crystal & space group & case & lab value & functional & remark & result \\
\hline
B2Al3P4As & R3m, no. 160 & Ge substitutional on P (site 2 of 4), 1 out of 16 & - & MACE-MPA-0 (machine-learned potential) & - & substitutional energy 0.48 eV \\
ZrS2 (0 1 0) & P21/c, no. 14 & slab thickness = 6.3 Å & ZrS2 (P-3m1): ionisation energy = 6.9 eV (single crystal, (001) face, photoemission threshold) & DFT-PBEsol & - & valence band maximum below the vacuum level 4.40 eV \\
PtSeTe & P3m1, no. 156 & S substitutional on Se, 1 out of 9 & - & rev-vdW-DF2 & doubtful: it includes the strain energy of another functional's geometry & substitutional energy -0.07 eV \\
SnSiC2 & P3m1 & neutral C-on-Si antisite (site 3 of 3), 36-atom cell & - & HSE06@PBE & - & calculated largest energy gap near the Fermi level 1.444 eV; calculated gap between the highest occupied and lowest unoccupied levels 1.444 eV \\
ordered Ge0.375Si0.625 & R3m, no. 160 & neutral interstitial O, 32-atom host supercell, Ge-rich regime & - & DFT-PBE & - & formation energy E_f -1.84 eV \\
beta-PbF2 & - & - & band gap = 5.84 eV (298 K, reflectance) & DFT-PBE & - & calculated largest energy gap near the Fermi level 4.351 eV; calculated gap between the highest occupied and lowest unoccupied levels 4.351 eV \\
Cu3Co4 & P3m1, no. 156 & - & - & DFT-r2SCAN & - & N(E) within ~0.4 eV of EF 0.592 states/eV per atom; spin polarization near the Fermi level -52.78 %; maximum site-projected spin moment 1.892 Bohr magnetons \\
B2 CuSc & Pm-3m, no. 221 & - & band gap = 0 eV (CsCl type, a metal, no gap) & AM05 & - & calculated band gap 0.00 eV \\